Computed values

## Sr3V2O8 (R-3m), +1.5% biaxial strain in the (10-10) plane
LC-ωPBE results
theoretical energy band gap: 10.8 eV
experimental value: unstrained Sr3V2O8 (R-3m): band gap = 3.75 eV (powder, UV-vis diffuse reflectance)